First-principles data

PbTiS₃ (Pnma, orthorhombic) by r2SCAN -> average volume per atom 22 A^3/atom
BaHBr (P4/nmm) by r2SCAN+rVV10 -> average volume per atom 25 A^3/atom [lab value: volume = 25.30 Å³/atom (diffraction)]
CaSi(BO₃)₂ (R-3, rhombohedral) by r2SCAN -> average volume per atom 9 A^3/atom
CaIn₅N₂ (P-3m1, trigonal) by r2SCAN+rVV10 -> average volume per atom 20 A^3/atom